{"formula": "ordered Cd0.4Hg0.6Te", "sg": "R3m", "xc": "SevenNet-l3i5 (machine-learned potential)", "isotropic shear modulus μ (Hill approximation) [GPa]": 11.96, "Young's modulus (Voigt–Reuss–Hill average) [GPa]": 32.12, "second-order elastic constant C11 [GPa]": 53.51, "second-order elastic constant C12 [GPa]": 25.77, "second-order elastic constant C13 [GPa]": 22.56, "second-order elastic constant C33 [GPa]": 57.88}
{"formula": "B2PSb", "sg": "R3m", "case": "+4.5% biaxial strain in the (11-20) plane", "xc": "r2SCAN", "computed electronic band gap [eV]": 0.2}
{"formula": "ZnPbF6", "sg": "R-3", "case": "+3% uniaxial strain along [1-100], other dimensions held", "xc": "PBE0+SOC", "remark": "without LO-TO splitting", "highest Γ-point phonon frequency [1/cm]": 586}
{"formula": "NaAlP2Se4S2", "sg": "P1", "xc": "HSE06+D3", "avg. NN distance (S) [Å]": 2.032}
{"formula": "zinc-blende MgSe", "sg": "F-43m", "case": "+2.4% biaxial strain in the (111) plane, other dimensions held", "xc": "PBEsol", "static relative permittivity": 8}
{"formula": "MgZn3O4", "sg": "R-3m", "case": "at 2 GPa", "xc": "r2SCAN", "computed electronic band gap [eV]": 2.3, "lab value": "MgZn3O4 (alloy, P63mc): band gap 3.83 eV (film, optical absorption)"}
{"formula": "CaSn2S3", "sg": "I4/mmm", "xc": "HSE06", "a [Å]": 4.088, "unit-cell edge length c [Å]": 17.42, "volumetric mass density [g/cm³]": 4.262, "mean nearest-neighbour distance [Å]": 2.847}
{"formula": "LaYO4", "sg": "Cm", "xc": "revTPSS", "formation energy from the elements [eV atom⁻¹]": -3.0}
{"formula": "Fr2NaAlF6", "sg": "Fm-3m", "xc": "LDA+SOC", "bulk elastic modulus [GPa]": 50}
{"formula": "K2HfH6", "sg": "P-62m", "case": "+1% biaxial strain in the (0001) plane", "xc": "N12-SX", "computed electronic band gap [eV]": 5.0}
{"formula": "NaLuO2", "sg": "P63/mmc", "case": "-1% uniaxial strain along [1-100]", "xc": "r2SCAN", "strain averaged over the two transverse directions [%]": 0.187}
{"formula": "InGaSbN", "sg": "P4/nmm", "xc": "PET-MAD-S 1.6 (machine-learned potential)", "remark": "doubtful: it relaxed to a cell whose proportions differ from the given one's by over 8%; without LO-TO splitting", "highest Γ-point phonon frequency [1/cm]": 552}